## Zr2CaSrO6 (#44)
PBEsol results
mean electronic relative permittivity: 4.664
long-wavelength refractive index (mean over directions): 2.160

## PbHgCuAgTe4 (#82)
LDA results
remark: without LO-TO splitting
top optical phonon: 186 cm-1

## GaAlAu4Mg2Ca2 (#21), ε_biax = -4.5% in the (010) plane, all other strains zero
PET-OMat-S (machine-learned potential) results
remark: without LO-TO splitting
top optical phonon: 347 cm-1

## SnIrTiLi (#216)
PET-OMat-S (machine-learned potential) results
volume: 15.7 Å³/atom

## Al3GaN4 (#38)
WC results
computed smallest direct gap: 3.227 eV
lab value: Al0.75Ga0.25N (alloy, wurtzite, P63mc): band gap 5.25 eV (film, 300 K, deep-UV photoluminescence)

## Pb2ZnSSe2 (P3m1)
PBEsol results
remark: doubtful
mean electronic relative permittivity: 8.582
long-wavelength refractive index (mean over directions): 2.929

## ScAg2NaCl6 (#148), -1% axial strain in the [1-100] direction
PET-OMat-S+D3(BJ) (machine-learned potential) results
volume: 23.4 Å³/atom

## Ti6SiAs (#200)
r²SCAN results
remark: doubtful
electron-phonon coupling constant λ: 1.603
electrons' mean free path at 300 K: 0.841 nm

## Zr3SeS5 (#146), +0.5% equibiaxial strain in (0001)
LDA results
volume: 21.6 Å³/atom

## YLaRbKS4 (#10)
GW (G₀W₀@r²SCAN) results
computed band gap: 3.89 eV

## RbPS2 (#9)
PBEsol results
shear modulus (Hill average): 5.97 GPa
Young's modulus (Hill average): 15.47 GPa
highest zone-centre vibration of the computed cell: 564.1 cm⁻¹
Poisson's ratio (Hill average): 0.296
longitudinal speed of sound in a polycrystal: 2.870 km/s
transverse speed of sound in a polycrystal: 1.545 km/s

## TiZrSi2O8 (#71), in the unit cell of ZrTiGe2O8
GW (G₀W₀@PBE) results
computed band gap: 2.87 eV